maricite NaMnPO4 (Pnma): theory against experiment

Density
- calculated, r2SCAN+U: 3.59 g/cm³
- calculated, r2SCAN: 3.47 g/cm³
- expt.: 3.41 g/cm³ (natrophilite, natural mineral)
- expt.: 3.47 g/cm³ (natrophilite, single crystal, calculated from measured cell, X-ray cell)

Volume
- calculated, r2SCAN: 11.82 Å³/atom
- calculated, r2SCAN+U: 11.42 Å³/atom
- expt.: 11.46 Å³/atom (diffraction)

Band gap
- calculated, r2SCAN+U: 3.94 eV
- calculated, r2SCAN: 3.14 eV
- calculated, HSE06: 4.96 eV
- expt.: 5.18 eV (powder, UV-vis absorption)